DFT results

CaZrO₃ (calcium zirconium oxide) (R-3c)
functional: rigid-ion Morse (force field)
average volume per atom: 13.3 Å^3/atom
measured: CaZrO3 (Pm-3m): volume 12.99 Å³/atom (diffraction)

Cu-Ir-Ga compound Cu₃IrGa₈ (Pm-3m)
functional: DFT (PBEsol)
average volume per atom: 16.1 Å^3/atom

Hf3Pt2PdAl3 (P-62m)
functional: hybrid DFT (HSE06)
average volume per atom: 17.4 Å^3/atom

UAs (uranium monoarsenide) (P6₃/mmc)
functional: hybrid DFT (HSE06)
average volume per atom: 32.4 Å^3/atom
measured: UAs (Fm-3m): volume 23.96 Å³/atom (diffraction)

La4PdPt3Si4 (C2), +1% biaxial strain in the (001) plane
functional: PET-OMat-S (machine-learned potential)
average volume per atom: 22.6 Å^3/atom

LaGe3 (P63/mmc)
functional: OFR2
average volume per atom: 21.2 Å^3/atom

Nb-Au compound NbAu₂ (Immm)
functional: DFT (PBEsol)
average volume per atom: 16.8 Å^3/atom
measured: NbAu2 (P6/mmm): volume 16.69 Å³/atom (diffraction)

ZnAlPSe (R3m)
functional: hybrid DFT (HSE06)
average volume per atom: 21.6 Å^3/atom